According to HSE, AgGa2Zn5 (I4/mmm) has a volume of 16 Å³ per atom. At the MACE-MPA-0+D3(BJ) (machine-learned potential) level, SrO2 (Immm) shows a volume of 15 Å³ per atom. In the lab, SrO2 (I4/mmm) shows a volume of 13.76 Å³/atom (diffraction). According to B3LYP, SrB2O4 (Cccm) has a volume of 11 Å³ per atom. Measurements on SrB2O4 (Pbcn) find a volume of 12.26 Å³/atom (293 K, diffraction). At the GGA-PBEsol level, intermetallic ScAgGa (#44) shows a volume of 18 Å³ per atom.